## SrV3O7 in Pmmn, #59, chlorine-for-oxygen substitution (2-fold site), 7.14% Cl-doped
HSE06 results
lattice parameter a: 5.351 Å
b: 10.47 Å
c: 5.798 Å
mean dopant–nearest-neighbour distance: 2.292 Å
relative variation of the volume per atom: 5.508 %

## B4 MgSe, phosphorus-for-selenium substitution, 1/24 substitution
r2SCAN results
lattice parameter a: 4.235 Å
c: 6.768 Å
avg. dopant–NN distance (4 neighbors): 2.570 Å
relative variation of the volume per atom: -0.072 %

## PrAgSb2 in P4/nmm
PBEsol results
lattice parameter a: 4.330 Å
c: 10.36 Å
density: 8.416 g/cm3
average nearest-neighbor distance: 2.985 Å
minimum interatomic distance: 2.850 Å
measured: a = 4.349, c = 10.67 Å (polycrystal, quoted from Sologub et al.)

## NbAs2 in C2/m, #12, bismuth-for-arsenic substitution (8-fold site), 1/24 substitution
r2SCAN results
lattice parameter a: 9.441 Å
b: 3.439 Å
c: 7.876 Å
avg. dopant–NN distance (8 neighbors): 2.955 Å
relative variation of the volume per atom: 1.466 %

## HfNbCSn in P-3m1
r2SCAN results
lattice parameter a: 3.303 Å
c: 14.05 Å
density: 10.06 g/cm3
average nearest-neighbor distance: 2.426 Å
minimum interatomic distance: 2.212 Å

## Cd2Hg2Se3Te in R3m, #160
r2SCAN results
lattice parameter a: 4.438 Å
c: 43.34 Å

## Sc2CrH6 in Fm-3m, #225, vanadium-for-chromium substitution, 1/4 substitution
r2SCAN results
lattice parameter a: 6.574 Å
avg. dopant–NN distance (6 neighbors): 1.739 Å
relative variation of the volume per atom: 1.593 %

## ZrPt6Al in P4/mmm, #123
r2SCAN results
lattice parameter a: 3.976 Å
c: 7.860 Å

## Nb2AlC MAX phase, cadmium-for-aluminum substitution, 1/8 substitution
r2SCAN results
lattice parameter a: 3.111 Å
c: 14.05 Å
avg. dopant–NN distance (12 neighbors): 3.020 Å
relative variation of the volume per atom: 1.055 %

## Sr2SeBr2, chlorine-for-bromine substitution in a sheet, 1/14 substitution
HSE06 results
lattice parameter a: 4.503 Å
thickness between the outermost atoms: 6.765 Å
avg. dopant–NN distance (3 neighbors): 2.896 Å
per-atom area change ΔA/A0: -0.246 %

## Ca5ZnO6 in C2/m, #12, bismuth-for-zinc substitution, 1/4 substitution
r2SCAN results
lattice parameter a: 5.848 Å
b: 10.11 Å
c: 5.853 Å
avg. dopant–NN distance (6 neighbors): 2.409 Å
relative variation of the volume per atom: 3.975 %

## pyrite-type PbO2 in Pa-3, Zn substituting for Pb, 1 in 8
r2SCAN results
lattice parameter a: 5.326 Å
avg. dopant–NN distance (6 neighbors): 2.112 Å
relative variation of the volume per atom: -2.229 %

## Nb4AlC3 MAX phase, cadmium-for-niobium substitution (3-fold site), 4.17% Cd-doped
r2SCAN results
lattice parameter a: 3.141 Å
c: 24.46 Å
relative variation of the volume per atom: 0.677 %

## Mg6IrBi2 in P31m
r2SCAN results
lattice parameter a: 7.957 Å
c: 3.749 Å

## Ni6Zn8Ga in R-3, #148
r2SCAN results
lattice parameter a: 6.922 Å
c: 14.57 Å
density: 7.787 g/cm3
average nearest-neighbor distance: 2.401 Å
minimum interatomic distance: 2.381 Å

## ErPt in Pnma, #62
PBEsol results
lattice parameter a: 7.009 Å
b: 4.368 Å
c: 5.564 Å
density: 14.13 g/cm3
average nearest-neighbor distance: 2.842 Å
minimum interatomic distance: 2.816 Å
measured: a = 6.906, b = 4.451, c = 5.509 Å (polycrystal, diffraction, on the paper's own axes)